{"compound": "Cs2Hg6S7", "space_group": "P42nm", "method": "MS2", "ΔEf [eV atom⁻¹]": -0.45}
{"compound": "α-WB", "method": "PBE0", "single-crystal elastic constant C33 [GPa]": 662, "single-crystal elastic constant C44 [GPa]": 257, "single-crystal elastic constant C66 [GPa]": 287}
{"compound": "Ta3N5", "space_group": "Cmcm", "method": "B3LYP", "remark": "the highest of several in any direction", "longitudinal optical phonon frequency at the Γ point [1/cm]": 957}
{"compound": "InN", "method": "GGA-PBEsol", "volume [Å3/atom]": 15.5, "lab value": "volume = 15.39 Å³/atom (diffraction)"}